* KNbO3 [Amm2]: DFT (PBEsol) (remark: doubtful: the cell may not be fully relaxed; without LO-TO splitting) highest Γ-point phonon frequency 574 cm⁻¹ [observed: highest zone-centre phonon 601 cm⁻¹ (orthorhombic perovskite, ceramic, Raman)]
* intermetallic Cu2NiSn [F-43m, No. 216]: DFT (PBE) (remark: without LO-TO splitting) highest Γ-point phonon frequency 200 cm⁻¹
* VCr2Sn [Ama2]: MACE-MPA-0 (machine-learned potential) (remark: without LO-TO splitting) highest Γ-point phonon frequency 234 cm⁻¹
* alpha-quartz GeO2 [P3221], +2.4% biaxial strain in the (0001) plane, other dimensions held: DFT (PBE) (remark: without LO-TO splitting) highest Γ-point phonon frequency 885 cm⁻¹ [observed: unstrained GeO2 (P3121): highest zone-centre phonon 960 cm⁻¹ (Raman)]